DFT results

1. tetragonal Ba₂O₈Sr₄Zr [I4/mmm, tetragonal]: r2SCAN+D3(BJ) electron effective mass m* 0.58 m₀
2. PbHfO3 [Ima2]: HSE computed bandgap energy 3.32 eV; vs experimental value: PbHfO3 (perovskite, Pbam): band gap = 3.4 eV (optical measurement)